nickel copper antimonide NiCuSb₂ (P3̄m1), +1% biaxial strain in the (11-20) plane by r²SCAN (remark: without LO-TO splitting) → highest-frequency Γ mode without LO–TO splitting 216 cm⁻¹
Ir6Zn3ZrAl2 (Immm), +0.75% biaxial strain in the (100) plane by PET-OMat-S (machine-learned potential) (remark: without LO-TO splitting) → highest-frequency Γ mode without LO–TO splitting 300 cm⁻¹
ZrPt₂ intermetallic (Immm), on the lattice of NbPt2 by r²SCAN (remark: without LO-TO splitting) → highest-frequency Γ mode without LO–TO splitting 209 cm⁻¹
Li₅H₄F (R3̄m) by PBEsol (remark: without LO-TO splitting) → highest-frequency Γ mode without LO–TO splitting 1107 cm⁻¹
Sn₂TiS₂Se₄ (P3̄m1) by r²SCAN+rVV10 (remark: without LO-TO splitting) → highest-frequency Γ mode without LO–TO splitting 310 cm⁻¹
titanium platinum nickel germanide Ti₂PtNiGe₂ (R3m) by PBEsol (remark: without LO-TO splitting) → highest-frequency Γ mode without LO–TO splitting 295 cm⁻¹
Cd4SnTe5 (Immm), on the lattice of Pb4SnTe5 by PBEsol (remark: without LO-TO splitting) → highest-frequency Γ mode without LO–TO splitting 98 cm⁻¹
Cd2OSe (P3m1), at 1 GPa by r²SCAN (remark: without LO-TO splitting) → highest-frequency Γ mode without LO–TO splitting 418 cm⁻¹
BaCu₂InSn intermetallic (I4̄m2) by PET-MAD-S 1.6 (machine-learned potential) (remark: without LO-TO splitting) → highest-frequency Γ mode without LO–TO splitting 148 cm⁻¹
LaAuZnAs2 (P3m1) by PET-OMat-S (machine-learned potential) (remark: without LO-TO splitting) → highest-frequency Γ mode without LO–TO splitting 184 cm⁻¹
CdI2-type SiS₂ (P3̄m1) by optB88-vdW (remark: without LO-TO splitting) → highest-frequency Γ mode without LO–TO splitting 557 cm⁻¹ [measured: SiS2 (bulk chain structure of edge-sharing tetrahedra, Ibam): highest zone-centre phonon 630 cm⁻¹ (Raman)]
Zr₂VSe₃Te₃ (P3m1) by rVV10 (remark: without LO-TO splitting) → highest-frequency Γ mode without LO–TO splitting 244 cm⁻¹
WNbS4 (P-6m2) by GFN1-xTB (tight binding) (remark: without LO-TO splitting) → highest-frequency Γ mode without LO–TO splitting 434 cm⁻¹
ordered CsCd₀.₅Zn₀.₅F₃ (Fm3̄m) by PBEsol (remark: without LO-TO splitting) → highest-frequency Γ mode without LO–TO splitting 447 cm⁻¹
AlBP2 (R3m), at 4 GPa by PET-OMat-S+D3(BJ) (machine-learned potential) (remark: without LO-TO splitting) → highest-frequency Γ mode without LO–TO splitting 740 cm⁻¹
GeO2 (Ibam), at 6 GPa by HSE06+D3 (remark: without LO-TO splitting) → highest-frequency Γ mode without LO–TO splitting 843 cm⁻¹ [measured: GeO2 (rutile, P42/mnm) at ambient pressure: highest zone-centre phonon 870 cm⁻¹ (B2g Raman)]
tantalum niobium carbide Ta₂NbC₃ (Immm) by MACE-MPA-0 (machine-learned potential) (remark: without LO-TO splitting) → highest-frequency Γ mode without LO–TO splitting 627 cm⁻¹
tetragonal SrHfO₃ (I4/mcm), -0.75% biaxial strain in the (110) plane by PBEsol (remark: without LO-TO splitting) → highest-frequency Γ mode without LO–TO splitting 833 cm⁻¹
SnFBr (C2/m), at 6 GPa by rVV10 (remark: without LO-TO splitting) → highest-frequency Γ mode without LO–TO splitting 271 cm⁻¹
In₂GaBAs₄ (Pmm2) by r²SCAN (remark: without LO-TO splitting) → highest-frequency Γ mode without LO–TO splitting 547 cm⁻¹
MgZn2CdTe4 (Pm) by r²SCAN (remark: without LO-TO splitting) → highest-frequency Γ mode without LO–TO splitting 260 cm⁻¹
CdLuAsS (R3m) by AM05 (remark: without LO-TO splitting) → highest-frequency Γ mode without LO–TO splitting 280 cm⁻¹
SnGe3S2Se2 (R3m) by LDA (remark: without LO-TO splitting) → highest-frequency Γ mode without LO–TO splitting 256 cm⁻¹
PtPdZn intermetallic (I4mm) by PET-OMat-S (machine-learned potential) (remark: without LO-TO splitting) → highest-frequency Γ mode without LO–TO splitting 212 cm⁻¹